Computed values

ordered Ga0.75Al0.25 [I4/mmm], P = 16 GPa / LDA / lowest ω_opt(Γ) (< 0 if imaginary): 102.8 1/cm
MgFeO2 [Pmmm], (001)-plane biaxial strain: +0.5% / r2SCAN (remark: doubtful: the run may have ended in a false, metastable or unconverged electronic or spin state) / average DOS within approximately ±0.4 eV of the Fermi level: 0.404 states/eV per atom / highest spin moment of any atom: 3.538 μB
PbGe7 [P3m1], under uniaxial strain of +3.6% in the [1-100] direction, other dimensions fixed / PBE / mean nearest-neighbor separation: 2.554 Å / min. Pb–1NN distance: 2.708 Å / longest Pb bond length in the first coordination shell: 2.784 Å
NaAlSi [P4/nmm] / PBE / cell parameter a: 4.133 Å / lattice constant c: 7.348 Å / ρ: 2.065 g/cc / mean nearest-neighbor separation: 2.762 Å / min. Si–1NN distance: 2.574 Å / longest Si bond length in the first coordination shell: 2.574 Å [measured: a = 4.122, c = 7.363 Å (anti-PbFCl type, tetragonal, XRD)]
ZrTi6N7 [R-3m] / PET-OMAD-S (machine-learned potential) / cell volume per atom: 10 A^3/atom
δ-WN [P-6m2] / PBE (remark: without LO-TO splitting) / highest Γ-point phonon frequency: 456 1/cm
Cu2CoSnSe4 [C2], +3% biaxial strain in the (001) plane / PBEsol / calculated E_gap: 0.0 eV
MgSn3Zn2O6 [Pm], (001)-plane biaxial strain: -1.5% / MACE-MPA-0+D3(BJ) (machine-learned potential) / E_strained − E_unstrained: 2.176 meV per atom / half-trace of the in-plane stress tensor (compression negative): -1.526 GPa
ordered Cd0.25Zn0.75S0.75Se0.25 [P3m1] / LDA / calculated Eg^dir: 1.223 eV
PdTiMoSe6, sheet / vdW-DF-cx / average DOS within approximately ±0.2 eV of the Fermi level: 0.208 states/eV per atom
Tl2LiScF6 [Fm-3m], at 6 GPa / PBE / cell volume per atom: 14 A^3/atom
Si5C4Ge [Cm] / PBEsol / average DOS within approximately ±0.2 eV of the Fermi level: 0.118 states/eV per atom
PdPtNi2 [P4mm] / WC / average DOS within approximately ±0.2 eV of the Fermi level: 1.456 states/eV per atom / average Fermi velocity: 2.637 10⁵ m/s / spin polarization near EF: -61.76 % / highest spin moment of any atom: 0.840 μB
CuSiN2 [P-6m2] / LDA (remark: without LO-TO splitting) / highest Γ-point phonon frequency: 836 1/cm
WSiC2 [R3m] / PET-OMAD-S (machine-learned potential) / Voigt–Reuss–Hill shear modulus: 86.68 GPa / VRH Young's modulus: 231.0 GPa / single-crystal elastic constant C11: 359.9 GPa / single-crystal elastic constant C12: 145.8 GPa / single-crystal elastic constant C13: 153.1 GPa / single-crystal elastic constant C33: 454.8 GPa
Cd7S4Se3 [R3m] / PET-OMAD-S+D3(BJ) (machine-learned potential) / bulk modulus: 61 GPa
Eu5Au2In4 [Pbam] / PBE+U / formation energy from the elements: -0.6 eV/atom
RuCo2NiSi8 [Cm], -1% uniaxial deformation along [001] / r2SCAN / average DOS within approximately ±0.4 eV of the Fermi level: 0.316 states/eV per atom
ordered GaTe0.5Se0.5 [R3m] / PBE+D3(BJ) / cell volume per atom: 27 A^3/atom
NbVC [P3m1] / PBEsol / average DOS within approximately ±0.2 eV of the Fermi level: 0.585 states/eV per atom / average Fermi velocity: 2.331 10⁵ m/s
Li5PS4Cl2 [Amm2], (001)-plane biaxial strain: +0.5% / GLLB-SC / average electron effective mass: 1.23 m_e
SnMgO2, isolated sheet, uniaxial strain of -3% parallel to the shortest primitive vector / PBE+D3 (remark: doubtful) / CBM depth below vacuum: 0.7 eV
24R-SiC / PBE / cell parameter a: 3.094 Å / lattice constant c: 60.70 Å / ρ: 3.175 g/cc / mean nearest-neighbor separation: 1.895 Å / minimum Si–neighbor distance d_min: 1.894 Å [measured: a = 3.073, c = 52.78 Å (21R (ccchcch stacking), hexagonal axes); SiC (4H, P63mc): density 3.21 g/cm³]
Pd5NiGe3 [Amm2], +2.4% uniaxial deformation along [010] / PBE / average DOS within approximately ±0.2 eV of the Fermi level: 0.237 states/eV per atom
ordered InP0.8As0.2 [Imm2], +1.5% uniaxial deformation along [010] / PBE+D4 / calculated E_gap: 0.3 eV
MgZn5O6 [C222] / SevenNet-0 (machine-learned potential) / cell volume per atom: 12 A^3/atom
InAl2N3 [Cc], -0.75% biaxial strain in the (001) plane / SevenNet-l3i5 (machine-learned potential) / E_strained − E_unstrained: 1.504 meV per atom / half-trace of the in-plane stress tensor (compression negative): -2.664 GPa
IrCo2NiSi8 [R3m] / PET-OMat-S (machine-learned potential) / bulk modulus: 147 GPa
RuNi [P4/mmm], -1.5% uniaxial strain along [100] / PET-OMat-S (machine-learned potential) (remark: without LO-TO splitting) / highest Γ-point phonon frequency: 232 1/cm
3R-WS2 [R3m], (10-10)-plane biaxial strain: +2% / GFN1-xTB (tight binding) / calculated E_gap: 1.7 eV [measured: unstrained WS2 (3R, R3m): optical gap 2.07 eV]
vacancy-ordered double perovskite Cs2ZrI6, +1.6% biaxial strain parallel to (001), zero out-of-plane strain / PBE0@PBE / calculated Eg^dir: 3.734 eV
NaBaZrBiO6 [P4/nmm], -1% uniaxial strain along [110] / PBE / average electron effective mass: 0.38 m_e